Simulation summary

formula; symmetry; system; theory; remark; result; experimental value
CF2OS; P21/c; -; vdW-DF2; doubtful; directionally averaged hole effective mass (harmonic mean) 3.182 m_0; -
LiNbSe3; R-3; -; GGA-PBEsol; doubtful: the gap is so narrow that the bands may be inverted; directionally averaged hole effective mass (harmonic mean) 0.473 m_0; -
trigonal Al4TeSe2S; P3m1, trigonal; -; rev-vdW-DF2; -; directionally averaged hole effective mass (harmonic mean) 0.318 m_0; -
tetragonal magnesium metastannate (MgSnO3); P4mm, tetragonal; -; GGA-PBEsol; doubtful; directionally averaged hole effective mass (harmonic mean) 2.430 m_0; -
C6H14Te5; C2; at 3 GPa; MS-B86bl; -; directionally averaged hole effective mass (harmonic mean) 2.248 m_0; -
BaBiCuSe3; Cmcm; on the lattice of BaBiCuTe3; HLE16; -; directionally averaged hole effective mass (harmonic mean) 2.747 m_0; -
monoclinic Bi4SnS7; Cm, monoclinic; -; rev-vdW-DF2; -; directionally averaged hole effective mass (harmonic mean) 0.380 m_0; -
hexagonal RuN3O3Br; P63mc, hexagonal; keeping the FeN3O3Br lattice; EV93; doubtful; directionally averaged hole effective mass (harmonic mean) 2.593 m_0; -
WSe2; P-6m2; +3% biaxial strain in the (0001) plane; r2SCAN+D3(BJ); -; "directionally averaged hole effective mass (harmonic mean) 0.754 m_0; strain energy Es 26.03 meV per atom; mean in-plane normal stress in the tension-positive convention 6.335 GPa"; WSe2 (monolayer, P63/mmc): hole mass = 0.45 m_e (monolayer, temperature dependence of Shubnikov-de Haas oscillation amplitude)
trigonal Ag2CaS2; P-3m1, trigonal; pressure: 20 GPa; TASK; -; "directionally averaged hole effective mass (harmonic mean) 0.538 m_0; median photon energy of the optical transitions 6.792 eV"; -
Ba2SnI6; R-3m; -; LDA; doubtful; directionally averaged hole effective mass (harmonic mean) 1.406 m_0; -
Li2Ba2AsBi; Ama2; -; r²SCAN; doubtful: the cell isn't fully relaxed; "directionally averaged hole effective mass (harmonic mean) 0.265 m_0; ΔE relative to the P-6m2 configuration -2.035 meV per atom"; -
tetragonal TaCs4Sb3N8; P-4, tetragonal; -; GGA-PBEsol; -; directionally averaged hole effective mass (harmonic mean) 1.152 m_0; -
triclinic C6H10N4O; P-1, triclinic; pressure: 1 GPa; r2SCAN+D3(BJ); doubtful; directionally averaged hole effective mass (harmonic mean) 4.313 m_0; -
orthorhombic CaSrBa2P2O; Cmcm, orthorhombic; -; r²SCAN; -; "directionally averaged hole effective mass (harmonic mean) 0.348 m_0; ΔE relative to the Immm configuration -8.347 meV per atom"; -
MgLa2SnO6; R-3; -; LDA; doubtful; directionally averaged hole effective mass (harmonic mean) 1.658 m_0; -